When the (112̄0) MgKAs surface [P6₃mc, hexagonal] (8.9 Å thin film) is calculated with MACE-MPA-0 (machine-learned potential), the surface energy is 0.29 J/m².
We ran DFT-PBE on a neutral vacant Pb site in PbAg [Pm3̄m, cubic] (supercell of 32 atoms) and found that its mean outward shift of the defect site's first shell of neighbours is -0.537 Å and its largest shift of a host atom is 0.537 Å.
When the (100) MnP-type nickel monosilicide surface [Pnma, orthorhombic] (10.2 Å thin film) is calculated with DFT-PBE, the surface energy is 2.13 J/m².
When the (112̄0) CdSiNSb surface [P3m1, trigonal] (9.8 Å thin film) is calculated with DFT-HSE06, the ionization energy is 5.14 eV.
When the (110) Zn₃SO₂ surface [Cmc2₁, orthorhombic] (10.4 Å thin film) is calculated with DFT-PBE, the mean distance to the nearest neighbour is 2.027 Å, the distance between the film's outermost nuclei is 9.153 Å and the shortest distance between two atoms is 1.901 Å.
When ordered Sn₀.₅Ge₀.₅Se₀.₅S₀.₂₅Te₀.₂₅ [Pm, monoclinic] is calculated with DFT-HSE06 (remark: doubtful: the step to a band edge, which was taken from another method's bands, may not hold here), the calculated band gap is 0.93 eV.
We ran rev-vdW-DF2 on GaSe [P-6m2] and found that its calculated band gap is 0.62 eV. Measurements on it find a band gap of 2.0 eV (300 K).
We ran PBE+D3(BJ) on rhombohedral antimony triselenide [R3̄m, rhombohedral] and found that its lattice constant a is 4.020 Å, its lattice constant c is 28.01 Å, its density is 6.104 g/cm³, its mean distance to the nearest neighbour is 2.833 Å and its mean spacing of the layers is 9.337 Å. In the lab, Sb2Se3 (R-3m) shows a = 4.02 Å (film, 15 nm, RHEED). In the lab, Sb2Se3 (orthorhombic, Pnma) shows a density of 5.81 g/cm³.
We ran DFT-PBE on the (100) Al₂Pd₂La surface [P4/nmm, tetragonal] (4.4 Å thin film) and found that its work function is 3.70 eV.
When ordered Cd₀.₅Zn₀.₅O [Pmc2₁, orthorhombic] is calculated with DFT-PBE, the volume is 14.6 Å³ per atom.
We ran PBEsol+D3(BJ) on La8O4Se7S [P1] and found that its hole mass (harmonic mean over directions) is 0.740 m_e.
We ran DFT-PBE on the (001) lutetium tantalate surface [P2/c, monoclinic] (10.5 Å thin film) and found that its ionization energy is 6.56 eV.
When SnGeBi4S8 [C2/m] is calculated with r2SCAN+rVV10 (remark: doubtful: it includes the strain energy of another functional's geometry), the formation energy is -0.43 eV per atom.
We ran DFT-PBE on the (100) titanium monosilicide surface [Cmmm, orthorhombic] (14.5 Å thin film) and found that its density of states within about 0.2 eV of the Fermi level is 0.638 states/eV per atom.
When the (112̄0) PdCo₂ surface [P3̄m1, trigonal] (6.6 Å thin film) is calculated with DFT-r2SCAN (remark: doubtful: it includes the strain energy of another functional's geometry), the surface energy is 1.86 J/m².
We ran HSEsol on AlBP2 [P-6m2] and found that its calculated band gap is 1.46 eV.